First-principles data

formula & space group & system & experimental value & theory & remark & result \\
\hline
CsSnI2Br perovskite & P4/mmm & - & - & PET-MAD-S 1.6 (machine-learned potential) & without LO-TO splitting & top zone-centre optical mode 56 cm-1 \\
ScTaO4 & P-4m2, no. 115 & - & - & DFT-LDA & - & formation energy per atom -3.5 eV atom⁻¹ \\
Li2Fe2PAs & P4mm, no. 99 & AFM, alternating (110) planes & - & LAK & doubtful: it includes the strain energy of another functional's geometry & relative energy vs. the run started from ferromagnetic order -416.2 meV per Fe atom \\
WMo3SSe7 & - & two-dimensional (2D) nanosheet, biaxial in-plane strain ε = -2% & - & HSE06@PBE & - & theoretical lowest direct bandgap 2.106 eV \\
Cd5Zn2S7 & R3m, no. 160 & - & - & DFT-LDA & - & harmonic mean of the directional hole effective masses 0.307 m_0 \\
WReTe4 & - & two-dimensional (2D) nanosheet & - & r2SCAN meta-GGA & - & DOS within ~0.2 eV of E_F 0.306 states/eV per atom \\
Ta2TiC3 & P-3m1 & - & - & GGA-PBEsol & doubtful: the average over energy may be far from the value at the Fermi level itself, and can even change the other way & DOS within ~0.2 eV of E_F 0.323 states/eV per atom \\
MoReTe4 & P-6m2, no. 187 & under an applied pressure of 2 GPa & - & optB88-vdW & - & DOS within ~0.2 eV of E_F 0.661 states/eV per atom \\
CaZrPb2Si2 & Imm2, no. 44 & - & - & GGA-PBE & - & DOS within ~0.2 eV of E_F 0.592 states/eV per atom \\
LuGa3O6 & Cm, no. 8 & under biaxial strain of -1.2% in the (010) plane & - & SevenNet-0 (machine-learned potential) & - & energy relative to the unstrained structure 2.860 meV per atom; mean in-plane stress σ_∥ (positive = tensile) -3.191 GPa \\
zinc-blende SiGe & F-43m & +1.5% biaxial strain in the (001) plane & Si0.5Ge0.5 (alloy, amorphous): optical gap 1.45 eV (film, hydrogenated a-Si,Ge:H, about 50 at.% Ge, glow discharge, Tauc plot) & GFN1-xTB (tight binding) & - & theoretical energy gap 0.2 eV \\
ZrSnS3Se & P3m1 & - & - & PW91 & doubtful: it includes the strain energy of another functional's geometry & formation energy per atom -0.8 eV atom⁻¹ \\
Au3Pd2Cu2Al2 & P3m1, no. 156 & +1.5% axial strain in the [0001] direction & - & SevenNet-0 (machine-learned potential) & - & energy relative to the unstrained structure 0.870 meV per atom; uniaxial stress σ (positive in tension) 1.203 GPa \\
thortveitite-type Mg2As2O7 & - & -0.8% axial strain in the [100] direction & unstrained Mg2As2O7 (C2/m): volume 11.77 Å³/atom (diffraction) & CHGNet 0.3.0 (machine-learned potential) & - & atomic volume 12 Å^3/atom \\
TaMoSe4 & - & two-dimensional (2D) nanosheet & - & r2SCAN meta-GGA & - & work function 5.6 eV \\
LiCuZr4Sb6 & I-42m & -3% uniaxial strain along [110], other dimensions held & - & vdW-DF-cx & - & DOS within ~0.4 eV of E_F 0.549 states/eV per atom; uniaxial stress σ (positive in tension) -4.038 GPa \\
SrP2 & I4/mmm, no. 139 & - & - & GGA-PBE & - & lowest optical-branch frequency at the BZ center (negative for an imaginary mode) 134.9 cm-1 \\
CoNiCu & P3m1, no. 156 & - & - & DFT-LDA & - & atomic volume 10 Å^3/atom \\
HfO2 & Pbcn & - & HfO2 (monoclinic, P21/c): band gap 5.7 eV & GGA-PBE & - & theoretical energy gap 4.8 eV \\
Zn4SSe2Te & Pmm2 & -2% uniaxial strain along [100] & - & GGA-PBEsol & doubtful & harmonic mean of the directional hole effective masses 0.236 m_0 \\
Sn3S2Se4 & - & two-dimensional (2D) nanosheet, biaxial in-plane strain ε = +0.8% & - & optB88-vdW & doubtful & electron affinity χ 5.5 eV \\
CaMgAsI & Pmm2, no. 25 & - & - & HSE06@PBE & - & theoretical lowest direct bandgap 2.109 eV \\
HgGa2As2 & Cmmm, no. 65 & - & - & PET-OMAD-S (machine-learned potential) & without LO-TO splitting & top zone-centre optical mode 147 cm-1 \\
K2SrH2Br2 & P4/mmm, no. 123 & under an applied pressure of 4 GPa & - & PBE+D3(BJ) & - & lattice parameter a 4.422 angstrom; unit-cell edge length c 9.157 angstrom; mass per unit volume 3.038 g/cm³; mean NN distance 2.683 angstrom \\
Mg2PdZn & P4/mmm & -0.5% uniaxial strain along [001] & - & DFT-LDA & - & DOS within ~0.2 eV of E_F 0.295 states/eV per atom \\
Ti3C2Si & P63/mmc & - & bulk modulus 187 GPa (polycrystal) & PET-OMAD-S (machine-learned potential) & - & bulk modulus B_0 182 GPa \\
Sr4Mn2TlO9 & Fmm2, no. 42 & - & - & r2SCAN meta-GGA & - & highest spin moment of any atom 3.270 Bohr magnetons \\
W2TiReS8 & P3m1, no. 156 & -2% axial strain in the [11-20] direction & - & PBE+D3(BJ) & - & net spin moment 0.0 μ_B/atom \\
WFe2Al & I4/mmm, no. 139 & - & - & GGA-PBE & - & atomic volume 13 Å^3/atom \\
Bi2FeGaO6 & R3, no. 146 & - & - & GGA-PBEsol & - & net spin moment 0.5 μ_B/atom \\
NaMgP & P63mc, no. 186 & under biaxial strain of +2.25% in the (0001) plane, other dimensions fixed & - & GGA-PBEsol & - & theoretical lowest direct bandgap 0.826 eV \\
HfTiGeSi3 & C2, no. 5 & -1% axial strain in the [100] direction & - & GGA-PBE & - & theoretical energy gap 0.0 eV \\